DFT results

Formula & Symmetry & Case & lab value & Method & Remark & Result \\
\hline
Co2 Cs1 S2 & No. 139 & - & - & r²SCAN & - & cell parameter a 3.762 Å; c 14.72 Å; crystal density 5.019 g/cm^3; average nearest-neighbor distance 2.569 Å; shortest interatomic contact 2.331 Å \\
In6 S2 Se3 Te1 & No. 8 & isolated sheet, thickness of 2 layers & - & r2SCAN+D3(BJ) & doubtful & EA 4.24 eV \\
Mo2SeTe3 & P2/m & sheet, 1 layer & - & HSE & doubtful: it includes the strain energy of another functional's geometry & ΔH$_f$ -0.42 eV atom⁻¹ \\
Ag1 Cs3 O1 & No. 194 & - & - & LDA & doubtful: it includes the strain energy of another functional's geometry & ΔH$_f$ -0.68 eV atom⁻¹ \\
Ba2 Cu1 Ga7 & No. 99 & neutral Ba self-interstitial, 30-atom cell, chemical potentials of the pure elements & - & PET-OMAD-S (machine-learned potential) & - & formation enthalpy 3.59 eV \\
La2 Sn1 Zn5 & No. 11 & La-site Y (15-fold site), 1 out of 8 & - & r2SCAN+rVV10 & - & ΔE$_{sub}$ -0.01 eV \\
FeNi6 & I4/mmm & (100) surface, 4.9 Å film & - & GGA-PBEsol & - & vacuum work function 4.54 eV \\
As1 Ge1 W1 & No. 12 & (110) face, 12.1 Å thin film & - & LDA & doubtful: it includes the strain energy of another functional's geometry & γ$_{surf}$ 1.78 J/m² \\
Co1 Cu2 & No. 139 & (001) face, 5.5 Å thin film & - & LDA & - & vacuum work function 5.08 eV \\
Cu4 Hf3 Si2 & No. 189 & Cu-site Ag (12-fold site), 1 out of 12 & - & GGA-PBEsol & - & near-Fermi-level density of states (DOS, window half-width ≈ 0.4 eV) 0.341 states/eV per atom \\
ZrPd2In & Fm-3m & (110) surface, 6.9 Å film & - & MS-PBEl & - & vacuum work function 3.85 eV \\
Pt1 Se2 Te2 Zr1 & No. 156 & Se-site Bi (next to 3 Zr), 1 out of 8 & - & LDA & - & near-Fermi-level density of states (DOS, window half-width ≈ 0.4 eV) 0.264 states/eV per atom \\
Ca2HFBr2 & P-4m2 & - & - & PBE0 & - & calculated bandgap 6.13 eV \\
fergusonite lutetium niobate & - & Lu-site Sr, 1 out of 4 & - & r²SCAN & - & ΔE$_{sub}$ 4.64 eV \\
NaCd4P3 & R-3m & - & NaCd4P3 (R-3m): band gap = 1.0 eV (nanostructure, diffuse reflectance) & sX-LDA & - & calculated bandgap 0.33 eV \\
V5Mo & C2/m & (010) surface, 8.5 Å film & - & HISS & - & calculated bandgap 0.00 eV \\
Ge4 N8 Si1 Sn1 & No. 216 & neutral N-site vacancy (next to 3 Ge and 1 Sn), 28-atom cell, chemical potentials of the pure elements & - & r²SCAN & - & formation enthalpy 2.08 eV \\
La2 O6 V1 Zn1 & No. 148 & neutral La-site vacancy, 30-atom simulation cell & - & AM05 & - & net μ$_{spin}$ per cell 0.000 μB; maximum spin magnetic moment on a single atom 0.000 μB \\
Cd3 Hg2 S4 Se1 & No. 119 & - & - & GGA-PBEsol & - & G$_{VRH}$ 16.24 GPa; Hill-averaged Young's modulus 44.64 GPa; elastic stiffness constant C$_{11}$ 86.93 GPa; elastic stiffness constant C$_{12}$ 37.82 GPa; elastic stiffness constant C$_{13}$ 52.96 GPa; elastic stiffness constant C$_{33}$ 69.95 GPa \\
Cl6 Re1 Tl2 & No. 225 & (111) face, 22.5 Å thin film & - & BLYP & not the ground state; doubtful: it includes the strain energy of another functional's geometry & γ$_{surf}$ 0.05 J/m² \\
WMoCr & P3m1 & neutral Cr vacancy (next to 3 Cr, 5 Mo and 6 W), 36-atom cell, from the pure elements & - & PET-OMat-S (machine-learned potential) & - & formation enthalpy 2.73 eV \\
Ca2 In1 Pd1 & No. 123 & In-site Pb, 1 out of 8 & - & SevenNet-0 (machine-learned potential) & doubtful: it relaxed to a cell whose proportions differ from the given one's by over 8% & ΔE$_{sub}$ -0.02 eV \\
Cd1 Hg1 S6 Zn4 & No. 156 & neutral H in an interstitial position, 36-atom cell, chemical potentials of the pure elements & - & r²SCAN & - & formation enthalpy 2.27 eV \\
Re1 Se1 Te1 & No. 216 & (110) face, 9.0 Å thin film & - & HISS+SOC & doubtful: it includes the strain energy of another functional's geometry & γ$_{surf}$ 1.18 J/m² \\
Nb8Pd & I4/mmm & neutral Pd-on-Nb antisite (8-fold site), 27-atom cell & - & GGA-PBEsol & - & near-Fermi-level density of states (DOS, window half-width ≈ 0.4 eV) 0.953 states/eV per atom \\
Au1 Ba2 O4 & No. 139 & (001) face, 6.4 Å thin film & - & r²SCAN & - & γ$_{surf}$ 0.55 J/m² \\
Cd1 O5 Zn4 & No. 119 & Zn-site Cu (site 1 of 2), 1 out of 20 & - & GGA-PBEsol & - & net μ$_{spin}$ per cell 1.074 μB; maximum spin magnetic moment on a single atom 0.574 μB \\
Ga1 Nb6 Pt1 & No. 139 & (100) face, 11.9 Å thin film & - & GGA-PBEsol & - & calculated bandgap 0.00 eV \\
Cd3ZnTeSe3 & Cm & - & - & GGA-PBEsol & - & calculated bandgap 0.59 eV \\
Ca2IrPd3Sn4 & P-4m2 & Bi substituting for Sn (site 1 of 3), 1 in 16 & - & GGA-PBEsol & - & ΔE$_{sub}$ 0.64 eV \\
Pb2 Se1 Te1 & No. 25 & neutral Te-site vacancy, 32-atom cell, chemical potentials of the pure elements & - & HSE & doubtful: it includes the strain energy of another functional's geometry & formation enthalpy 2.20 eV \\
Ti3Ga2N & P4132 & neutral Ga vacancy, 24-atom cell & - & HISS & - & near-Fermi-level density of states (DOS, window half-width ≈ 0.4 eV) 0.498 states/eV per atom \\